Computed values

[GGA-PBEsol] Cd2Mg3HgZn2S8 [C2]: atomic volume = 22.5 A^3/atom
[PET-OMAD-S (machine-learned potential)] Ag2Al intermetallic [C2/c]: atomic volume = 16.0 A^3/atom
[GGA-PBEsol] Pt2CuAl3 intermetallic [P4/mmm]: atomic volume = 13.9 A^3/atom
[vdW-DF-C09] W2S5O [I4/mmm]: atomic volume = 22.9 A^3/atom
[LDA] Li4OBr2 [Fmmm]: atomic volume = 13.9 A^3/atom
[SevenNet-0 (machine-learned potential)] barium titanium oxide (BaTiO3) [C2/c]: atomic volume = 18.3 A^3/atom; vs experiment: BaTiO3 (R3m): volume = 12.84 Å³/atom (diffraction)
[r²SCAN] Ba2Sr2P2O [I4/mmm]: atomic volume = 28.5 A^3/atom
[GGA-PBEsol] Ag2Cu7 intermetallic [P-31m]: atomic volume = 12.6 A^3/atom
[GGA-PBEsol] Cs2KRbTe4Se2 [Cm]: atomic volume = 38.6 A^3/atom
[r²SCAN] CaNiGa2 intermetallic [Cmcm]: atomic volume = 18.0 A^3/atom; vs experiment: volume = 18.29 Å³/atom (293 K, diffraction)
[GGA-PBEsol] Mg2Rh4AlSi (magnesium rhodium aluminum silicide) [P4/mmm]: atomic volume = 13.4 A^3/atom
[GGA-PBEsol] ScNiLiAl intermetallic [Imm2]: atomic volume = 14.3 A^3/atom
[MEAM (force field)] CoPd intermetallic [P-3m1]: atomic volume = 13.0 A^3/atom
[r²SCAN] Ti2MoGe6 (titanium molybdenum germanide) [C222]: atomic volume = 15.5 A^3/atom
[GGA-PBEsol] BaRh4Sn6 intermetallic [I-42m]: atomic volume = 21.6 A^3/atom
[r²SCAN] TiTa2Ge3Si3 [C2]: atomic volume = 15.1 A^3/atom
[PET-OMAD-S (machine-learned potential)] zinc(II) selenide (ZnSe) [Pmmn]: atomic volume = 24.4 A^3/atom; vs experiment: ZnSe (F-43m): volume = 22.55 Å³/atom (diffraction)
[PET-OMAD-S (machine-learned potential)] Rh4Cu2Ag3 intermetallic [Immm]: atomic volume = 14.1 A^3/atom
[HSE] Hf3ZrN (hafnium zirconium nitride) [Pm-3m]: atomic volume = 18.4 A^3/atom
[PET-OMat-S (machine-learned potential)] BaPd2AsBi [Fmmm]: atomic volume = 24.6 A^3/atom
[MACE-MPA-0 (machine-learned potential)] Co2Cu5 [Immm]: atomic volume = 11.6 A^3/atom
[GGA-PBEsol] CdS [R3m]: atomic volume = 24.7 A^3/atom; vs experiment: CdS (F-43m): volume = 24.81 Å³/atom (diffraction)
[r2SCAN+SOC] Ti2NbRu6Al3 intermetallic [P-3m1]: atomic volume = 14.1 A^3/atom
[PET-OMat-S (machine-learned potential)] CoIn4 intermetallic [Pm-3m]: atomic volume = 25.1 A^3/atom